First-principles data

| crystal | symmetry | case | functional | remark | result | experiment |
|---|---|---|---|---|---|---|
| C16F8I2 | P21/c, no. 14 | at 6 GPa | DD-r2SCANH | - | calculated smallest direct gap 3.392 eV | - |
| BrI | Cmcm | -3% biaxial strain in the (001) plane, other dimensions held | HSE06+D3 | - | calculated smallest direct gap 2.506 eV; mean in-plane stress, positive in tension -0.328 GPa | - |
| SiS2 | Pa-3 | - | DFT-LDA | - | volume 15.1 Å³/atom | SiS2 (I-42d): volume 21.34 Å³/atom (diffraction) |
| CdS | Cmcm, no. 63 | - | HSE06 hybrid DFT | doubtful: it includes the strain energy of another functional's geometry | energy of formation -0.54 eV/atom | CdS (wurtzite, P63mc): formation enthalpy -157 kJ/mol, or -0.814 eV/atom (298 K) |
| HfPtSe4 | P1, no. 1 | - | r2SCAN+D3(BJ) | - | hole mass (harmonic mean over directions) 0.637 m_e; energy relative to the C2/m order 42.25 meV/atom | - |
| CeAs5 | P21/m, no. 11 | at 4.5 GPa | PET-OMat-S (machine-learned potential) | - | volume 21.4 Å³/atom | - |
| Pb2AlTaO6 | P4/mmm | P4/mmm order with 67% unlike pairs | DFT (PBEsol) | - | volume 12.1 Å³/atom | - |
| η-AuSn4 | Ccce, no. 68 | - | MS-PBEl | - | volume 25.2 Å³/atom | AuSn4 (Aea2): volume 24.84 Å³/atom (diffraction) |
| Sn2GeTe6 | P-3m1, no. 164 | - | r2SCAN+rVV10 | - | volume 30.1 Å³/atom | - |
| PbZrSe3 | Pnma, no. 62 | - | DFT-LDA | - | mean electron mass 0.72 m_e | - |
| Hf4NiAs | P4/mcc | - | DFT-LDA | doubtful: it includes the strain energy of another functional's geometry | energy of formation -0.58 eV/atom | - |
| Ti4FeCu3 | P4/mmm, no. 123 | - | DFT (PBEsol) | - | net moment 0.19 μB/atom | - |
| Nb6GaSn | Pm-3, no. 200 | - | HSE06 hybrid DFT | - | density of states within about 0.2 eV of the Fermi level 0.967 states/eV per atom | - |
| Ag3Rh3Ni6Al4 | Cm, no. 8 | - | DFT-LDA | doubtful: it includes the strain energy of another functional's geometry | energy of formation -0.27 eV/atom | - |
| GeHfO3 | Pm-3m | at 3 GPa | DFT (PBEsol) | doubtful | hole mass (harmonic mean over directions) 1.631 m_e | - |
| Ni2PtMn | Pmmm, no. 47 | - | MACE-MPA-0 (machine-learned potential) | - | elastic Debye temperature 371.7 K | - |
| AgCu3 | C2/m, no. 12 | (001) biaxial strain, ε = +1.2% | HSE06 hybrid DFT | - | density of states within about 0.2 eV of the Fermi level 0.226 states/eV per atom; mean Fermi velocity 13.54 10⁵ m/s | - |
| CsRbLaRuO6 | F-43m, no. 216 | - | MACE-MPA-0 (machine-learned potential) | - | longitudinal speed of sound in a polycrystal 5.105 km/s; transverse speed of sound in a polycrystal 2.660 km/s; elastic Debye temperature 349.1 K | - |
| Sc5PdAl4 | P4/mmm, no. 123 | lattice parameters set to Sc5PdGa4 values | r2SCAN meta-GGA | - | elastic constant C44 81.04 GPa; Poisson's ratio (Hill average) 0.302 | - |
| SmScSi | I4/mmm | - | WC | - | net moment 2.02 μB/atom | - |
| MgSc2N | P63/mmc | - | r2SCAN meta-GGA | - | density of states within about 0.2 eV of the Fermi level 0.953 states/eV per atom | - |
| NpSbSe | P4/nmm | - | DFT (PBEsol) | - | density of states within about 0.2 eV of the Fermi level 2.277 states/eV per atom; spin polarisation near the Fermi level 88.37 %; shear modulus (Hill average) 48.41 GPa; Young's modulus (Hill average) 120.6 GPa; elastic constant C11 141.8 GPa; elastic constant C12 89.31 GPa | - |
| Cu2AlBS4 | P1 | - | HSE06 hybrid DFT | - | volume 16.3 Å³/atom | - |
| Mg4Zn3O7 | R-3m, no. 166 | R-3m-ordered, unlike-pair fraction 29% | r2SCAN meta-GGA | - | volume 9.5 Å³/atom | - |
| Nb4P5 | I4/m, no. 87 | (001) biaxial strain, ε = -0.5% | GAM | - | volume 15.8 Å³/atom | - |
| SeO2 | P42/mbc, no. 135 | [100] axis strained uniaxially by -2.4% | r2SCAN+D3(BJ) | - | volume 14.4 Å³/atom | unstrained SeO2 (P42/mbc): volume 14.75 Å³/atom (286 K, diffraction) |
| Sc6CoZn5 | Immm, no. 71 | - | DFT-LDA | - | density of states within about 0.4 eV of the Fermi level 0.743 states/eV per atom | - |
| C16H4F10N4 | P-1, no. 2 | at 2 GPa | rVV10 | - | volume 9.7 Å³/atom | C16H4F10N4 (P-1) at ambient pressure: volume 10.82 Å³/atom (100 K, diffraction) |
| BaLuCuFeO5 | P4mm, no. 99 | [110] axis strained uniaxially by +0.75% | r2SCAN meta-GGA | not the ground state | mean transverse strain -0.258 % | - |
| C2H6Zn | P21/c, no. 14 | at 2 GPa | r2SCAN+D3(BJ) | - | mean electron mass 1.34 m_e | - |
| ZrMoCN | R3m, no. 160 | - | PET-MAD-S 1.6 (machine-learned potential) | - | elastic constant C44 143.9 GPa; Poisson's ratio (Hill average) 0.303; longitudinal speed of sound in a polycrystal 7.378 km/s; transverse speed of sound in a polycrystal 3.921 km/s; elastic Debye temperature 580.8 K | - |
| GeSi3 | P-4m2 | - | DFT (PBEsol) | - | calculated smallest direct gap 0.522 eV | - |